Simulation summary

Mg3GaN in Pm-3m, no. 221 was studied in DFT (PBEsol), where its volume equals 15.5 Å³ per atom.
3C-silicon carbide was studied in PBEsol, with HSE06's band energies, where its valley factor (electrons) equals 3.4.
the Ca6La6ScGa6Al6Hf6SbO48(01-12) surface in R-3, no. 148 was studied in r2SCAN meta-GGA, where its surface energy per unit area equals 1.47 J/m^2.
D03 TaW3 was studied in the Boltzmann equation for a metal (on r2SCAN's electron-phonon coupling, with PBEsol's spin-orbit correction), where its electronic mean free path ℓ at room temperature from r²SCAN, with any spin–orbit coupling correction included equals 23.2 nm, its phonon contribution to the electrical resistivity at room temperature equals 5.05 uOhm cm, its electrical resistivity of a square nanowire 8 nm wide at room temperature (r2SCAN, with any SOC correction) equals 21.3 uOhm cm, its τ_Drude (300 K, r2SCAN, SOC-corrected where applicable) equals 22.2 fs, its resistivity anisotropy ρ_max/ρ_min (r2SCAN, with any spin-orbit correction) equals 1.00 and its electrical resistivity due to phonon scattering at room temperature in the direction of highest conductivity (r²SCAN plus any spin-orbit coupling correction) equals 5.05 uOhm cm.
the CsIn2SbAs(0 0 1) surface in Pmmn, no. 59 was studied in r2SCAN+rVV10, where its surface energy per unit area equals 0.29 J/m^2.
Hf4CN3 in R-3m, no. 166 was studied in DFT (PBEsol), where its volume equals 11.6 Å³ per atom.
Within r2SCAN+U, Al2WO6 in P42/mnm, no. 136 (temperature: 300, grain: 20) is found to have a lattice thermal conductivity along the c axis at room temperature (BTE, r2SCAN+U) of 14.43 W/mK.
Within r2SCAN meta-GGA, LiAl2NbN4 in P21, no. 4 is found to have a net magnetic moment μ of 0.00 μ_B/atom.
Ge2Te3 in P-31m, no. 162 was studied in Boltzmann equation in r2SCAN+rVV10 (remark: without scattering by electrons), where its lowest principal lattice thermal conductivity at room temperature from the phonon Boltzmann equation with r2SCAN force constants equals 0.94 W/mK.
RuSi2 in P4/mmm, no. 123 was studied in r2SCAN meta-GGA, where its volume equals 14.3 Å³ per atom.
Within derived from AMSET without the carriers' screening of phonons (r2SCAN's bands fitted to HSE06's, with spin-orbit coupling), and from the phonons' Boltzmann equation (r2SCAN), Tl2CuCdScTe4 in C2/m is found to have a dimensionless figure of merit at 600 K, optimized over hole concentration, with the phonon thermal conductivity scaled from 300 K of 1.07.
Within r2SCAN meta-GGA, the (010) surface of Zr6ON2 in Pnnm is found to have a work function φ of 3.30 eV.
scandium(III) sulfide in C2/m, no. 12 was studied in r2SCAN meta-GGA, where its enthalpy of formation equals -2.12 eV atom⁻¹. Experimentally, Sc2S3 (Fddd) has a formation enthalpy of -1171.5 kJ/mol (298 K).
Within r2SCAN meta-GGA, BeB2O4 in Pc, no. 7 is found to have a ρ_calc of 3.20 g/cm^3, an E_compound − E_competing phases of 37 meV atom⁻¹ and a cohesive energy per atom of 6.60 eV atom⁻¹.
arsenic pentachloride in Pmmn, no. 59 was studied in the Bethe-Salpeter equation (on r2SCAN's bands), where its S_1 exciton binding energy (BSE) equals 1.448 eV, its singlet–triplet energy gap ΔE_ST equals 306.9 meV, its oscillator strength f of the lowest-energy bright exciton, maximized over light polarization equals 1.1 per nm³, its total oscillator strength f_tot of the first bright exciton equals 0.36 per nm³, its energy difference ΔE between the first non-dark singlet state and the lowest singlet state equals 543 meV and its energy of the first bright exciton relative to the lowest singlet exciton equals 745 meV.
Within r2SCAN meta-GGA, LiPd2Be15 in R-3m, no. 166 is found to have a net magnetic moment μ of 0.00 μ_B/atom.
Within r2SCAN+rVV10, MgCdZn2Se4 in I-42m, no. 121 is found to have an enthalpy of formation of -0.94 eV atom⁻¹.
the Gd2Fe3Ni7(1 0 0) surface in P2/m, no. 10 was studied in r2SCAN meta-GGA, where its surface energy per unit area equals 2.01 J/m^2.
Within r2SCAN+rVV10, harmonic, Cu4Mn13Al11Te32 in P-4, no. 81 is found to have a lowest Γ-point optical phonon frequency (r2SCAN, negative if imaginary) of 25 cm-1, a frequency of the top phonon branch at Γ at the r2SCAN level, ignoring LO-TO splitting of 348 cm-1, a lowest phonon frequency at cell-doubling wave vectors from r2SCAN (negative values denote imaginary modes) of 12 cm-1, a frequency of the leading phonon instability in r²SCAN (negative, 0 if no mode is unstable) of 0 cm-1, an upper limit of the r2SCAN phonon spectrum of 348 cm-1 and a mode-averaged phonon frequency ω_avg from the r2SCAN meta-GGA of 147 cm-1.
Within Boltzmann equation in PET-MAD, on a structure that the potential relaxed and DFT didn't, Bi4CuSnIr7Te3Se8 in R3, no. 146 (temperature: 300) is found to have an average phonon thermal conductivity at room temperature from Boltzmann transport with an ML potential of 2.72 W/mK, a κ_L along the highest-κ_L direction (BTE, MLIP, 300 K) of 3.04 W/mK, a smallest principal value of the MLIP-based BTE lattice thermal conductivity tensor at room temperature of 2.55 W/mK, a max-to-min anisotropy ratio of the phonon thermal conductivity at room temperature from BTE calculations with a machine-learned force field of 1.19, a MLIP-BTE average κ_lat at room temperature with no isotope scattering of 2.73 W/mK and a mean frequency-normalised phonon linewidth at room temperature from MLIP-based Boltzmann transport of 1.50 %.
Within r2SCAN meta-GGA, Sr3AgHClF3 in Imm2, no. 44 is found to have an incompressibility of 30 GPa.
TlNbO2F2 in Pc, no. 7 was studied in r2SCAN, of the electrons alone, at long wavelengths, where its n equals 2.042 and its birefringence magnitude equals 0.254.
Within r2SCAN+U, CuZn4O5 in I-4, no. 82 is found to have a G of 34 GPa and a modulus of elasticity of 93 GPa.
Ca2Pd6Al in Fm-3m was studied in r2SCAN meta-GGA, where its ρ_calc equals 7.70 g/cm^3, its E_compound − E_competing phases equals 46 meV atom⁻¹, its cohesive energy per atom equals 4.30 eV atom⁻¹ and its total density of states (TDOS) at E_F equals 0.21 per eV per atom.
Within DFT-LDA, the Pd3Zn(1 0 3) surface in P4/mmm, no. 123 is found to have a work function φ of 5.27 eV.
Ge3SiS8 in P-4m2 was studied in HSE06 hybrid DFT, where its computed E_g (direct) equals 2.67 eV and its computed energy gap including spin-orbit interaction equals 2.43 eV.
Na2InBi in Fm-3m, no. 225 was studied in HSE06 hybrid DFT, where its computed VBM–CBM gap equals 0.00 eV.
Within r2SCAN meta-GGA, MoRe4N3 in P-6m2, no. 187 is found to have a G of 185 GPa and a modulus of elasticity of 482 GPa.
molybdenum diboride in R-3m, no. 166 was studied in vdW-DF3-opt2, where its volume equals 9.5 Å³ per atom. Experimentally, MoB2 (P6/mmm) has a volume of 8.36 Å³/atom (diffraction).
Within r2SCAN+rVV10, ordered W0.875Mo0.125Se2 in P-6m2, no. 187 is found to have an incompressibility of 52 GPa.
Within HSE06 hybrid DFT, Li2In4Se4S in P-3m1, no. 164 is found to have a computed VBM–CBM gap of 0.74 eV.
TlSbO2 in C2/c, no. 15 was studied in r2SCAN+rVV10, where its G equals 17 GPa and its modulus of elasticity equals 42 GPa.